Crystal	Space group	Case	observed	Functional	Remark	Result
β-quartz silicon(IV) oxide	-	+1.5% biaxial strain in the (0001) plane	unstrained SiO2 (phase not stated): band gap 9.0 eV (300 K)	PBE0@PBE	-	calculated band gap 8.09 eV
HgZnS2 (mercury zinc sulfide)	P3m1, #156	at 3 GPa	-	DFT (r2SCAN)	-	(V − V0)/V0 -4.112 %
Na4VCr3O8 (sodium vanadium chromium oxide)	C2/m, #12	-	-	PBE+U	-	cell length a 10.49 Å; cell length b 6.120 Å; unit-cell parameter c 6.423 Å; lattice parameter β (conventional cell) 122.9 degrees
Pd2Ni2GeSi3	Pm	+1.5% biaxial strain in the (010) plane	-	MACE-MPA-0 (machine-learned potential)	-	strain energy 2.974 meV/atom; mean in-plane stress (negative in compression) 2.297 GPa
MgZn2Te3 (magnesium zinc telluride)	P3m1, #156	-	-	DFT-PBEsol	-	electron effective mass 0.10 m0
Sn2S3Se	Cm, #8	Cm order with 42% unlike pairs	-	DFT (LDA)	-	ΔHf -0.48 eV per atom
wurtzite aluminium nitride	P6_3mc, #186	-0.5% uniaxial strain along [0001]	unstrained AlN (P63mc): volume 10.43 Å³/atom (diffraction)	MEAM (force field)	-	V/N 10.4 Å3/atom
LuOs2Si2 (lutetium osmium silicide)	I4/mmm, #139	-	-	revTPSS	-	density of states N(E) averaged over approximately EF ± 0.2 eV 0.559 states/eV per atom
Ga2NP	P3m1, #156	-	-	optB88-vdW	without LO-TO splitting	highest optical phonon frequency at Γ 530 cm⁻¹
NbMo2S3Se3	-	sheet, +2% biaxial strain in its plane	-	CHGNet 0.3.0 (machine-learned potential)	-	strain energy 8.572 meV/atom; average in-plane stress σ2D (+ tensile, − compressive) 2.068 N/m
TiIn3O6 (titanium indium oxide)	R3, #146	-	-	vdW-DF-cx	-	density of states N(E) averaged over approximately EF ± 0.2 eV 0.309 states/eV per atom; largest on-site spin moment 0.000 Bohr magnetons
intermetallic Fe4Ni	I4/mmm, #139	-	-	DFT-PBEsol	-	V/N 11.1 Å3/atom